When K3W2Mo4As6 (I4/mmm) is calculated with DFT (r2SCAN), the formation energy from the elements is -0.3 eV/atom. When Cs$_2$S$_2$O$_3$·H$_2$O (C2/m) is calculated with r2SCAN+rVV10, the depth of the hole polaron level is 1.48 eV and the self-trapping energy for holes is 0.65 eV. We ran r2SCAN+rVV10 on the intermetallic CsPt$_5$GaBi$_2$ (001) surface (P4/mmm) and found that its surface energy per unit area is 0.3 J m⁻². We ran VASP (RPBE) on Au3Ag/Au(111) at +2% strain, 300 °C, 100 Pa and found that its lowest swap energy with the first subsurface layer is -0.17 eV, its E$_{act}$ for O + H is 0.75 eV and its OH + H activation energy (E$_a$) is 0.40 eV. When CaO$_2$H$_2$ (P-3m1) is calculated with r2SCAN+rVV10, the formation energy from the elements is -2.1 eV/atom. When it is measured, the formation enthalpy is -235.8 kcal/mol (portlandite, 298 K). We ran DFT (r2SCAN) on the cadmium tin fluoride CdSnF$_4$ (C2/c) and found that its calculated density is 5.62 g/cm^3, its energy above the lowest-energy combination of other phases is 39 meV/atom and its cohesion energy is 3.72 eV/atom. We ran DFT (r2SCAN) on the strontium platinum fluoride SrPtF$_6$ (R-3) and found that its volume is 16 Å3/atom. We ran DFT (r2SCAN) on the lithium palladium hydride Li$_4$Pd$_3$H$_3$ (P4/mmm) and found that its calculated density is 5.56 g/cm^3, its energy above the lowest-energy combination of other phases is 9 meV/atom, its cohesion energy is 2.99 eV/atom and its density of states at the Fermi level is 0.14 per eV per atom. When the lithium magnesium hydride LiMgH$_3$ (R32) is calculated with DFT (r2SCAN), the calculated density is 1.20 g/cm^3, the energy above the lowest-energy combination of other phases is 19 meV/atom and the cohesion energy is 2.39 eV/atom. We ran our DFT code (r2SCAN) on Au on H on 2-plane Si on GaAs(110) and found that its n-type Schottky barrier height is 0.771 eV. When TlI (Cmcm) is calculated with r2SCAN+rVV10, the volume is 38 Å3/atom. Experiment gives it a volume of 38.86 Å³/atom (diffraction). When the bismuth cadmium oxide Bi$_2$CdO$_6$ (P-31m) is calculated with r2SCAN+rVV10, the volume is 14 Å3/atom. In the lab, Bi2CdO6 (P321) shows a volume of 13.93 Å³/atom (diffraction). When the D8m Mo$_5$Si$_3$ (100) surface is calculated with DFT-PBE, the surface energy per unit area is 2.4 J m⁻². When the B2 OsTi (110) surface (Pm-3m) is calculated with DFT (r2SCAN) (remark: on (110), nearest to Os), the r2SCAN E$_{act}$ for N$_2$_ads dissociation is 0.87 eV and the transition-state energy E$_{TS}$ for dissociative adsorption of N$_2$ (r²SCAN) is -0.63 eV. When Si with 47% Ge, doped with 10^19.5 cm⁻³ Ga, grown at 900 °C is calculated with VASP (PBEsol with hybrid band edges) (remark: in holes, at the solubility limit), the log10 of the doping limit in cm⁻³ is 20.19. When the HfMo (B$_2$) structure at a richness in molybdenum of 0.7 is calculated with VASP (PBEsol), the proportion of {100} facets is 99.0 %, the mean electron work function is 3.51 eV and the averaged surface stress is 0.662 N/m. When the praseodymium cobalt iodide Pr$_2$Co$_2$I (P6$_3$/mmc) is calculated with DFT (r2SCAN), the formation energy from the elements is -0.6 eV/atom. We ran hybrid DFT (HSE06) on Sc$_2$O$_2$Se (P6$_3$/mmc) and found that its theoretical smallest direct gap is 2.82 eV. When the yttrium gallium sulfide YGaS$_2$ (R-3m) is calculated with DFT (r2SCAN), the formation energy from the elements is -1.5 eV/atom. We ran an optimally tuned hybrid (PBE-based) on PdS$_6$Cl$_2$ (P2$_1$/c) and found that its optimally tuned α$_{SR}$ is 38.2 % and its second central moment of the Wannier function used in the tuning procedure is 1.43 Å². We ran DFT-PBEsol on Ga$_3$InAs$_2$Sb$_2$ (ε = +2%) and found that its formation energy relative to the binaries is 53.0 meV/atom. We ran our DFT code (r2SCAN) on (Na, Pb)-codoped SnS (10^18.52 and 10^18.4 cm⁻³, respectively) grown at 300 °C and an anion share of 1 and found that its base-10 logarithm of the hole concentration per cm³ is 19.45, its acceptor transition level relative to the VBM is 0.00141 eV, its log10 dopant solubility [cm^-3] is 20.09 and its dopant supersaturation is -0.291 eV. When H$_{i}$ in spinel MgY$_2$Te$_4$ is calculated with r2SCAN+rVV10, against HSE06's band edges, the donor energy level below the bottom of the conduction band is 0.54 eV, the acceptor level of interstitial hydrogen above the valence-band maximum is 0.76 eV and the deepest defect level measured from the nearest band edge is 0.54 eV. We ran DFT (r2SCAN) on Rb2CdSiO4 (C2221) and found that its volume is 16 Å3/atom. In experiments on it, the volume is 16.46 Å³/atom (diffraction).